Computed values

Formula & Space group & System & Method & Remark & Result & experimental value \\
\hline
MgZn3Te4 & I-42m & - & hybrid DFT (HSE06) & - & computed least direct gap 2.39 eV; computed band gap with spin-orbit coupling 2.09 eV & MgZn3Te4 (alloy, F-43m): band gap = 2.4 eV (UV-vis-NIR transmittance) \\
Ag2HgGeTe2Se2 & C2 & Ge on Ag's site & a hydrogen-like model (on r2SCAN+rVV10's band mass) & a hydrogen-like estimate & defect's donor level by DD-RSH-CAM, below the conduction-band bottom 0.01 eV & - \\
(0 0 1) triclinic bismuth tantalate surface & - & - & DFT (r2SCAN) & - & surface energy 0.75 J/m2 & - \\
TiWB2 & Amm2 & (001) surface & DFT (r2SCAN) & - & surface energy 3.79 J/m2 & - \\
Pd3Se4 & R-3m & - & r2SCAN+rVV10 & - & magnetic moment 0.00 μB/atom & - \\
(0 1 0) NaNb2O4 surface & Pbcm & - & BEEF-vdW, on RPBE's structures & - & adsorption energy of CO by BEEF-vdW -0.43 eV & - \\
Cd3Te2Se & Cc & - & r2SCAN+rVV10 & - & magnetic moment 0.00 μB/atom & - \\
YPdIn & P-62m & - & DFT (r2SCAN) & - & volume 21.8 Å³/atom & - \\